| formula | space group | case | theory | remark | result | observed |
|---|---|---|---|---|---|---|
| Ta₅WMn₄ | P4/mmm | P = 3 GPa | HISS | - | density of states within about 0.2 eV of the Fermi energy 0.287 states/eV per atom | - |
| Ba₂OTe | P4/nmm | -3% (001) biaxial strain, out-of-plane dimension fixed | SCAN0 | - | energy at which optical absorption first reaches 10 per micrometre 4.406 eV; reflectance R at λ = 589 nm 13.97 %; index of refraction at 589 nm 2.194; Im(ñ) at 589 nm 0.000; index of refraction at 193 nm 2.604; Im(ñ) at 193 nm 1.196 | - |
| Ga₂BiSb | Pmm2 | - | r²SCAN | - | volume per atom 30.4 Å³ per atom | - |
| Li₂NbVS₄ | P6̄m2 | with the lattice vectors of Li₂NbVSe₄ | r²SCAN | - | Hill shear modulus 36.52 GPa; VRH-averaged elastic modulus E 85.25 GPa; stiffness matrix element C11 126.5 GPa; stiffness matrix element C12 24.28 GPa; stiffness matrix element C13 2.83 GPa; stiffness matrix element C33 84.46 GPa | - |
| VNi₂ | I4/mmm | - | DFT-LDA | - | ΔH_f -0.23 eV per atom | - |
| Ga₂Al₄N₃As₃ | P3m1 | uniaxial [11̄00] strain of +1.6% | PET-OMAD-S (machine-learned potential) | - | volume per atom 16.2 Å³ per atom | - |
| C₉H₁₄F₆N₂O₄ | P2₁ | - | SevenNet-0+D3(BJ) (machine-learned potential) | - | Hill shear modulus 6.11 GPa; VRH-averaged elastic modulus E 15.42 GPa; Poisson's ratio (Hill) 0.262 | - |
| Pb3GeTeSSe2 | C2/m | - | HSE | - | theoretical band-gap energy 0.78 eV | - |
| ZrNbSi₂Bi₂ | P4mm | - | GGA-PBEsol | without LO-TO splitting | highest optical phonon frequency at Γ 330 cm^-1 | - |
| SrMnAl₃ | Pm3̄m | - | r²SCAN | - | volume per atom 20.3 Å³ per atom | - |
| AgAlSiO₄ | I4̄ | - | HSE | - | theoretical band-gap energy 3.15 eV | - |
| NbTaW₄CN₅ | Pm | - | MACE-MPA-0 (machine-learned potential) | - | lowest optical phonon frequency at Γ (imaginary shown as negative) 89.82 cm^-1 | - |
| Sc₂Rh₄PbAl | P4/mmm | - | HSE | - | density of states within about 0.2 eV of the Fermi energy 0.247 states/eV per atom | - |
| PbAl₂O₄ | P2₁/m | - | HSE | - | mean Pb-site bond distance (CN = 7) 2.636 Å | - |
| InGaB₂N₄ | I4̄2m | - | DFT-LDA | - | volume per atom 9.0 Å³ per atom | - |
| SiGe | P-6m2 | -1.5% biaxial strain in the (10-10) plane | PET-MAD-S 1.6 (machine-learned potential) | without LO-TO splitting | highest optical phonon frequency at Γ 482 cm^-1 | Si0.5Ge0.5 (diamond-type random alloy, Fd-3m): highest zone-centre phonon 490 cm⁻¹ (film, 300 K, Raman scattering) |